formula & symmetry & system & theory & remark & result & observed \\
\hline
IrNiCuAl₃ & P4mm & neutral oxygen in an interstitial position, 24-atom simulation cell & DFT (PBE) & - & average DOS within approximately ±0.4 eV of the Fermi level 0.276 states/eV per atom & - \\
HfTi₂NbN₄(010) & C2/m & d_slab = 6.1 Å & DFT (PBEsol) & - & average nearest-neighbor distance ⟨d_NN⟩ 2.017 angstrom; film thickness measured between the outermost atomic centers 4.518 angstrom; minimum interatomic distance 1.951 angstrom & - \\
GeSb₂Se₂Te₂ & R3m & - & DFT (PBE) & - & computed lowest direct band-gap energy E_dir 0.554 eV & - \\
alpha-CsPbI₃ & - & - & DFT (PBEsol) & - & computed energy band gap 1.19 eV & - \\
Ti₂CoAl₃ & P4mm & zinc substitutional on aluminum (next to 8 Al, 1 Co and 4 Ti), x_Zn = 16.7% & DFT (PBE) & - & average DOS within approximately ±0.4 eV of the Fermi level 0.727 states/eV per atom; DOS spin polarization near E_F -0.74 %; total spin moment m_s of the cell 0.612 μ_B; highest spin moment of any atom 0.346 μ_B & - \\
GaBSb₂(112̄0) & R3m & d_slab = 4.0 Å & SevenNet-0 (machine-learned potential) & - & surface energy 0.29 J m⁻² & - \\
Cd2SeTe & P3m1 & (11-20) surface, 4.5 Å film & DFT (PBE) & - & electron affinity (EA) 3.56 eV & - \\
GaSbTe3 & R3m & - & r2SCAN meta-GGA & - & computed energy band gap 0.00 eV & - \\
Ni2In3 & P-3m1 & - & MACE-MPA-0 (machine-learned potential) & - & mean atomic volume 18.3 Å^3/atom & volume = 17.65 Å³/atom (diffraction) \\
SnSSe & Cm & 2D sheet, number of layers: 1 & r²SCAN+rVV10 & doubtful: it includes the strain energy of another functional's geometry & ΔH_f -0.45 eV atom⁻¹ & - \\
Ti₂CN & R3̄m & - & DFT (PBEsol) & - & mean atomic volume 9.6 Å^3/atom & - \\
YBiO4 & I41/amd & Pb substituting for Y, 1 in 4 & SevenNet-l3i5 (machine-learned potential) & - & energy of substitution 6.83 eV & - \\
Na₃PSe₄ & P4̄2₁c & - & DFT (PBEsol) & - & bulk elastic modulus 23 GPa & - \\
1T-TaS₂ & - & 2D sheet, number of layers: 1 & PBE+D3(BJ) & - & average nearest-neighbor distance ⟨d_NN⟩ 2.472 angstrom; thickness t measured between outermost atomic centres 3.087 angstrom; lattice constant a 3.345 angstrom & - \\
fcc Ag(110) & - & d_slab = 11.7 Å & RPBE+D3 & - & average DOS within approximately ±0.2 eV of the Fermi level 0.332 states/eV per atom & - \\
GeBi₂Se₂Te₂(101̄1) & R3̄m & d_slab = 7.1 Å & r2SCAN meta-GGA & doubtful: it includes the strain energy of another functional's geometry & surface energy 0.18 J m⁻² & - \\